Calculated properties

* Y2VAs2O2 (P-6m2), at 2.5 GPa: GGA-PBE magnetic moment 0.27 μB/atom
* La2LuCr3O9 (P63cm): PBE+U magnetic moment 0.00 μB/atom
* B20 CoSi (P2₁3, No. 198): GGA-PBE density 6.651 g/cm³, mean distance to the nearest neighbour 2.316 Å, lattice constant a 4.429 Å, mean distance from the Co site to its 7 nearest neighbours 2.373 Å [expt.: density = 6.56 g/cm³ (300 K), a = 4.447 Å (FeSi type (B20), X-ray diffraction)]
* RuIr (P4/mmm, No. 123): PW91 formation energy -0.03 eV/atom
* ScYAl₂N₄ (Pm, No. 6), lattice fixed to that of ScInAl₂N₄: GW (G₀W₀@PBE) computed smallest direct gap 3.860 eV
* Lu₂Zn₁₇ (R3̄m, No. 166), (0001) biaxial strain, ε = +1.6%: GGA-PBEsol volume 15.3 Å³/atom [expt.: unstrained Lu2Zn17 (R-3m): volume = 15.85 Å³/atom (diffraction)]
* WIrO₆ (P4/mmm, No. 123), uniaxial ε_[001] = +2.4%, ε⊥ = 0: r²SCAN computed band gap 0.00 eV
* ordered Hf₀.₅Zr₀.₅SeTe (P2/m, No. 10), uniaxial strain ε = +1.2% along [001]: r2SCAN+D3(BJ) lattice constant a 6.565 Å, lattice constant b 3.865 Å, lattice constant c 6.770 Å, density 6.609 g/cm³, mean distance to the nearest neighbour 2.749 Å, shortest distance from Te to its first shell of neighbours 2.876 Å
* FePt₃Pd₂ (Pmmm, No. 47): EAM (force field) (remark: without LO-TO splitting) highest zone-center phonon 225 cm-1
* Sc₂AlN₃ (Immm, No. 71): GGA-PBEsol shear modulus (Hill average) 159.3 GPa, Young's modulus (Hill average) 385.7 GPa
* β-CuBr: GFN1-xTB (tight binding) elastic constant C33 75.88 GPa, elastic constant C44 9.65 GPa, Poisson's ratio (Hill average) 0.392, longitudinal speed of sound in a polycrystal 3.671 km/s, transverse speed of sound in a polycrystal 1.548 km/s, elastic Debye temperature 179.3 K [expt.: CuBr (F-43m): longitudinal speed of sound = 3.33 km/s (single crystal, low temperature, resonant Brillouin scattering), Debye temperature = 207 K (300 K)]
* AgGaTe2 (I-42d): GGA-PBE formation energy -0.29 eV/atom [expt.: formation enthalpy = -140.2 kJ/mol]
* MoCSi (I4mm, No. 107): GGA-PBEsol formation energy 0.32 eV/atom
* La₄Zr₃O₁₂ (R3̄, No. 148), lattice fixed to that of La₄Ti₃O₁₂: HSE computed smallest direct gap 5.770 eV
* Ge3Zr2TiO9 (Amm2): GGA-PBEsol volume 13.3 Å³/atom
* MgZnSe2 (Cm), +0.8% biaxial strain in the (100) plane: LAK hole mass (harmonic mean over directions) 0.501 m_e